{"formula": "LaFeSi2", "sg": "C2/m", "xc": "DFT-PBEsol", "V/N [Å³/atom]": 17.6}
{"formula": "IrPd3Al4", "sg": "P4/mmm", "xc": "r²SCAN+SOC", "V/N [Å³/atom]": 14.0}
{"formula": "BC8 silicon", "case": "under biaxial strain of +0.5% in the (110) plane", "experiment": "unstrained Si (Ia-3): volume 18.26 Å³/atom (diffraction)", "xc": "PET-OMat-S (machine-learned potential)", "V/N [Å³/atom]": 18.5}
{"formula": "Ni4FeGe3", "sg": "P4/mmm", "xc": "DFT-r2SCAN", "V/N [Å³/atom]": 12.3}
{"formula": "ordered ZnS0.25Te0.75", "sg": "P3m1", "xc": "DFT-r2SCAN", "V/N [Å³/atom]": 26.3}
{"formula": "CSi11", "sg": "P-4m2", "xc": "GFN1-xTB (tight binding)", "V/N [Å³/atom]": 19.8}
{"formula": "SnHgAg2S2Se2", "sg": "Fmm2", "case": "under biaxial strain of -1.2% in the (001) plane", "xc": "DFT (LDA)", "V/N [Å³/atom]": 24.7}
{"formula": "AlSCl", "sg": "P3m1", "case": "uniaxial [1-100] strain of +0.5%", "xc": "PET-OMAD-S+D3(BJ) (machine-learned potential)", "V/N [Å³/atom]": 22.1}
{"formula": "Ba2CuO2I", "sg": "R-3m", "experiment": "Ba2CuO2I (P21/m): volume 28.10 Å³/atom (diffraction)", "xc": "PBEsol+U", "V/N [Å³/atom]": 26.7}
{"formula": "FeK2GeTe4", "sg": "I-42m", "xc": "r²SCAN+rVV10", "V/N [Å³/atom]": 31.7}
{"formula": "Ge2SeTe", "sg": "Pmm2", "xc": "PET-OMat-S (machine-learned potential)", "V/N [Å³/atom]": 26.2}
{"formula": "calcium gallate", "sg": "P21", "experiment": "CaGa2O4 (P21/c): volume 13.29 Å³/atom (diffraction)", "xc": "SevenNet-0+D3(BJ) (machine-learned potential)", "V/N [Å³/atom]": 13.6}
{"formula": "In2Au2Sb", "sg": "P-3m1", "xc": "DFT-HSE06", "V/N [Å³/atom]": 24.2}
{"formula": "stannite-type CZTS", "case": "uniaxial [100] strain of +2.25%", "experiment": "unstrained Cu2ZnSnS4 (I-4): volume 20.02 Å³/atom (293 K, diffraction)", "xc": "DFT-HSE06", "V/N [Å³/atom]": 20.3}
{"formula": "Zn3GaCu2", "sg": "P-4m2", "xc": "DFT-HSE06", "V/N [Å³/atom]": 16.1}
{"formula": "Rb2PoBr6", "sg": "I4/m", "xc": "DFT-HSE06", "V/N [Å³/atom]": 38.5}
{"formula": "ordered In0.8Ga0.2P0.8Sb0.2", "sg": "R3m", "xc": "GFN1-xTB (tight binding)", "V/N [Å³/atom]": 26.8}
{"formula": "InB3As4", "sg": "P-4m2", "xc": "PET-MAD-S 1.6 (machine-learned potential)", "V/N [Å³/atom]": 16.7}
{"formula": "W2NbVTe8", "sg": "Imm2", "xc": "rVV10", "V/N [Å³/atom]": 27.1}
{"formula": "AlBPSb", "sg": "P3m1", "case": "under biaxial strain of +1% in the (0001) plane", "xc": "DFT-r2SCAN", "V/N [Å³/atom]": 19.9}
{"formula": "IrPTe", "sg": "P213", "xc": "DFT-PBEsol", "V/N [Å³/atom]": 18.2}
{"formula": "VAl3Fe6Si2", "sg": "Cmmm", "xc": "DFT-PBEsol", "V/N [Å³/atom]": 10.9}
{"formula": "ordered MgHfAs0.5P1.5", "sg": "Pm", "case": "under 3 GPa pressure", "xc": "DFT-HSE06", "V/N [Å³/atom]": 18.6}
{"formula": "ordered Cu2Si0.5Ge0.5Se3", "sg": "Cm", "xc": "PET-OMat-S (machine-learned potential)", "V/N [Å³/atom]": 21.8}
{"formula": "Ni2YSi2", "sg": "I4/mmm", "experiment": "volume 14.97 Å³/atom (diffraction)", "xc": "PET-OMAD-S (machine-learned potential)", "V/N [Å³/atom]": 14.6}
{"formula": "magnesium germanium nitride", "sg": "R3m", "case": "uniaxial [0001] strain of -0.5%", "xc": "AM05", "V/N [Å³/atom]": 12.2}
{"formula": "BiAlCaO", "sg": "P63mc", "xc": "SOGGA11", "V/N [Å³/atom]": 23.7}
{"formula": "Au2CaSi2", "sg": "I4/mmm", "experiment": "volume 18.70 Å³/atom (diffraction)", "xc": "TM", "V/N [Å³/atom]": 18.5}
{"formula": "ZrGaIn2", "sg": "I4/mmm", "xc": "DFT-r2SCAN", "V/N [Å³/atom]": 20.6}
{"formula": "YLiS2", "sg": "I41/amd", "xc": "PET-MAD-S 1.6+D3(BJ) (machine-learned potential)", "V/N [Å³/atom]": 20.2}
{"formula": "InBiSb2S6", "sg": "R3m", "xc": "HSE06+D3(BJ)", "V/N [Å³/atom]": 23.0}
{"formula": "Nb2Mo", "sg": "P4/mmm", "xc": "DFT-r2SCAN", "V/N [Å³/atom]": 17.1}